Calculated properties

* ZrTaF6 [Fm-3m]: MACE-MPA-0 (machine-learned potential) max. Γ phonon freq. (computed cell) 367.2 1/cm
* ReSSe, nanosheet: PBEsol density of states within about 0.2 eV of the Fermi energy 0.551 states/eV per atom, mean in-plane stiffness (2D Young's modulus) 125.3 N/m
* CuGaTe2 [R-3m]: PBE density of states within about 0.2 eV of the Fermi energy 0.628 states/eV per atom, ⟨vF⟩ 6.617 10⁵ m/s
* ordered MgS0.5Se0.5 [P-4m2], -1.6% uniaxial strain parallel to [001]: PBEsol lowest q = 0 optical phonon frequency ν_opt (minus sign if imaginary) 97.83 1/cm, average high-frequency dielectric constant 4.440, mean long-wavelength refractive index 2.107, optical anisotropy Δn (ne − no) 0.000
* CaGaGeH [P3m1], under biaxial strain of +2% in the (0001) plane: PBE (remark: doubtful) average distance from each atom to its closest neighbor 2.123 Å
* rutile GeO2: LDA lattice parameter along the a axis 4.384 Å, unit-cell edge length c 2.872 Å, theoretical density 6.296 g cm⁻³, average distance from each atom to its closest neighbor 1.874 Å; vs experiment: a = 4.396 Å (298 K, X-ray powder diffraction), density 6.239 g/cm³ (α, tetragonal, 293 K)
* zincite (ZnO), under biaxial strain of -3% in the (0001) plane: Tersoff (force field) lowest q = 0 optical phonon frequency ν_opt (minus sign if imaginary) -83.73 1/cm
* ordered WS0.75Se1.25 [P3m1], ordered P3m1 structure with 30% unlike-atom pairs: GFN1-xTB (tight binding) mean atomic volume 18.0 Å³ per atom